crystal & space group & theory & volume [Å³ per atom] & lab value \\
\hline
Sc3Ni3SbAs2 & P-62m & PBE & 16.3 & - \\
Ca2CrSnO6 & P21/c & PBE & 11.8 & - \\
CsTlPb2F6 & R3 & r2SCAN+rVV10 & 20.4 & - \\
RbCuCrF6 & I-4m2 & r2SCAN+U & 14.2 & - \\
VO2 & Amm2 & r2SCAN+U & 9.9 & VO2 (P21/c): volume 9.79 Å³/atom (diffraction) \\
PtAu8In & Cmmm & r2SCAN & 17.5 & - \\
Ti2Si2O7 & C2/m & r2SCAN & 11.0 & - \\
BiP6F3 & P-1 & r2SCAN+rVV10 & 17.6 & - \\
Cs2HgNiCl6 & I4/mmm & r2SCAN+rVV10 & 27.6 & - \\
Rb2Ti5O8N2 & Cm & r2SCAN+rVV10 & 12.8 & - \\
FeTlAs & Cmme & r2SCAN+rVV10 & 21.9 & - \\
KLiMgAs2 & I-4m2 & r2SCAN+rVV10 & 22.1 & - \\
Pb2PaO4I & P4/mmm & r2SCAN+rVV10 & 18.7 & - \\
monoclinic Cu2SiS3 & Cc & r2SCAN & 17.4 & - \\
Mg6CoO8 & Fm-3m & r2SCAN & 9.7 & - \\
La2MgFeO6 & I4/m & PBE & 11.7 & - \\
NaAlC & P4/nmm & r2SCAN & 13.2 & - \\
rock-salt LuS & Fm-3m & PBE & 19.5 & volume 18.82 Å³/atom (diffraction) \\
Ba2LaVO6 & Cmc21 & r2SCAN & 18.4 & - \\
ThNiSi & I41md & r2SCAN & 19.4 & - \\
AgLaSe2 & P21/c & r2SCAN & 25.4 & - \\
SnF4 & I4/mmm & optB86b-vdW & 13.4 & volume 13.01 Å³/atom (diffraction) \\
tetragonal BiOI & P4/nmm & HSE06+D3 & 23.2 & volume 24.16 Å³/atom (diffraction) \\
CrSBr & Pmmn & r2SCAN & 23.5 & - \\
gamma-TaON & - & r2SCAN & 13.4 & volume 13.51 Å³/atom (diffraction) \\
Se & P-3m1 & PBE & 26.2 & Se (P21/c): volume 30.28 Å³/atom (diffraction) \\
Ba3Zn3(TeO6)(PO4)2 & P321 & HSE06 & 14.5 & volume 14.28 Å³/atom (293 K, diffraction) \\
RbV2HS2 & P4/mmm & HSE06 & 18.6 & - \\
Sr2As2O2Se3 & C2/c & r2SCAN & 23.7 & - \\
KLi2Bi & Pmmn & PBE & 29.7 & - \\
BaSi2O5 & Pnma & HSE06 & 15.3 & volume 15.05 Å³/atom (diffraction) \\
LiVF3 & P-31c & r2SCAN+rVV10 & 10.5 & - \\